Calculated properties

At the DFT (LDA) level, MgLaYO4 (I4mm) (remark: doubtful) shows a directional harmonic mean hole mass ⟨1/mh*⟩⁻¹ of 1.584 m₀.
At the DFT-HSE06 level, Cu2GaAlO4 (P-3m1) shows a computed band gap Eg of 2.7 eV. In the lab, CuAl0.5Ga0.5O2 (alloy, R-3m) shows a band gap of 2.84 eV (optical absorption).